| compound | space group | experiment | theory | result |
|---|---|---|---|---|
| ZnMoTeO6 | P21212 | volume 13.16 Å³/atom (293 K, diffraction) | r²SCAN+D4 | volume per atom 13.0 Å³ per atom |
| orthorhombic VAlLiO4 | Imma, orthorhombic | - | r²SCAN+U | volumetric mass density 3.69 g/cm3; decomposition energy ΔEd (compound minus competing phases) 56 meV per atom |
| orthorhombic AgCs2As2O7 | Imm2, orthorhombic | - | r2SCAN | maximum local magnetic moment 0.42 μB; saturation magnetisation μ_0M_s 0.00 T |
| tetragonal Zr4CSb2 | I4/mmm, tetragonal | - | r2SCAN | shear modulus 38 GPa; E 102 GPa |
| tetragonal ZrAg4S4 | I-42m, tetragonal | - | HSEsol | volume per atom 22.5 Å³ per atom |
| La2MnGaO6 | P21/c | - | r²SCAN+U | magnetization M 0.40 μB per atom |
| gamma-silver tungsten oxide | Fd-3m, cubic | band gap 3.21 eV (powder, diffuse reflectance) | HSE06 | computed bandgap energy 3.29 eV |
| trigonal LaLiTe2 | P3m1, trigonal | - | r2SCAN | magnetization M 0.00 μB per atom |